DFT results

1. LuO$_{7}$Si$_{2}$Y (C2): PBE mean atomic volume 13.0 Å^3/atom
2. Mg4SiGe (P4/mmm): PET-OMat-S (machine-learned potential) mean atomic volume 21.7 Å^3/atom
3. Ba$_{2}$Ca$_{15}$Sr (C2/m): MACE-MPA-0 (machine-learned potential) mean atomic volume 45.1 Å^3/atom
4. BaSrHf2Pt4Bi4 (R3m): PET-MAD-S 1.6 (machine-learned potential) mean atomic volume 27.0 Å^3/atom
5. Cd2HfSiO6 (Cm): MACE-MPA-0 (machine-learned potential) mean atomic volume 11.5 Å^3/atom
6. SnGeO4 (P21/c): SevenNet-0 (machine-learned potential) mean atomic volume 11.1 Å^3/atom
7. BiSb3S3Te3 (Cm): PET-MAD-S 1.6+D3(BJ) (machine-learned potential) mean atomic volume 29.1 Å^3/atom
8. CdPb$_{3}$SeTe$_{3}$ (Amm2): PBEsol mean atomic volume 31.5 Å^3/atom
9. Ru2N (R-3m): PET-OMat-S (machine-learned potential) mean atomic volume 11.2 Å^3/atom
10. In4SeS3 (Pm): PBEsol mean atomic volume 23.8 Å^3/atom
11. C$_{3}$Hf$_{4}$N$_{2}$Nb (Imm2): r²SCAN mean atomic volume 11.9 Å^3/atom
12. antiperovskite Ca3PbO (Pm-3m): r²SCAN mean atomic volume 22.9 Å^3/atom [observed: volume 22.77 Å³/atom (diffraction)]
13. CN$_{2}$NbTi$_{2}$ (Imm2): MACE-MPA-0 (machine-learned potential) mean atomic volume 10.1 Å^3/atom
14. GeO$_{8}$SiZr$_{2}$ (Pm): SevenNet-l3i5+D3(BJ) (machine-learned potential) mean atomic volume 10.9 Å^3/atom
15. Ge$_{2}$SiSn (R3m): PBE mean atomic volume 25.8 Å^3/atom
16. Mn2AlB2 MAB phase (Cmmm): PBEsol mean atomic volume 8.9 Å^3/atom [observed: volume 9.35 Å³/atom (diffraction)]